DFT results

Q: What does r2SCAN+U give for La-327 (#11)?
A: The magnetic energy difference ΔE = E_other − EFM (lowest-energy other order) is -11 meV per magnetic atom.

Task: estimate the DFT (r2SCAN) result for the Sr-Mn-Sn compound SrMnSn (#129).
Answer: mean atomic volume 28 Å³/atom
In experiments on it, the volume is 28.01 Å³/atom (diffraction).